Computed values

formula; space group; case; method; remark; maximum zone-center phonon frequency (no LO-TO splitting) [cm-1]; experiment
anti-CdI2-type Ti2O; P-3m1; -2% uniaxial strain along [1-100]; PBEsol; without LO-TO splitting; 513; -
cubic InLiRh₂; Fm-3m; -; PET-OMat-S (machine-learned potential); without LO-TO splitting; 361; -
tetragonal As₂GeMg; I-42d; -; PBEsol; without LO-TO splitting; 288; -
rhombohedral KNbO₃; -; ε_biax = -2% in the (11-20) plane; r²SCAN; without LO-TO splitting; 579; unstrained KNbO3 (R3m): highest zone-centre phonon 600 cm⁻¹ (A1(TO) frequency)
tetragonal Cd₂Te₅Zn₃; I-4m2; -; HSE06; without LO-TO splitting; 191; -
rhombohedral Mg₂Pb₃S₃Se₂; R3m; -; PBEsol; without LO-TO splitting; 294; -
tetragonal Pb₅SSe₃Te; I4mm; uniaxially strained by -2.25% along [001], zero transverse strain; r²SCAN; without LO-TO splitting; 198; -
orthorhombic FeMn₂Ni; Pmm2; at 6 GPa; MEAM (force field); without LO-TO splitting; 271; -
wurtz-stannite Ag₂CdS₄Si; -; ε_biax = +1.2% in the (010) plane; PBEsol; without LO-TO splitting; 508; -
monoclinic AlIn₃S₆; Cm; shear strain of +3.6% between the [100] and [010] directions; CHGNet 0.3.0+D3(BJ) (machine-learned potential); without LO-TO splitting; 484; -
TiVZn4; F-43m; -; PBEsol; "not the ground state; without LO-TO splitting"; 354; -
Ga2SiS; I-42d; -; r²SCAN; without LO-TO splitting; 412; -
Ca4PAsBr2; P2/m; -; PET-OMAD-S (machine-learned potential); without LO-TO splitting; 269; -
MoSi2-type PdTi₂; I4/mmm; ε_biax = -0.75% in the (110) plane; PET-MAD-S 1.6 (machine-learned potential); without LO-TO splitting; 318; -
hexagonal FeNiP; P-62m; shear strain of +1.8% between the [11-20] and [0001] directions; r²SCAN; without LO-TO splitting; 410; -
rhombohedral F₆PbPd; R-3; ε_biax = +2% in the (0001) plane; PET-MAD-S 1.6+D3(BJ) (machine-learned potential); without LO-TO splitting; 556; -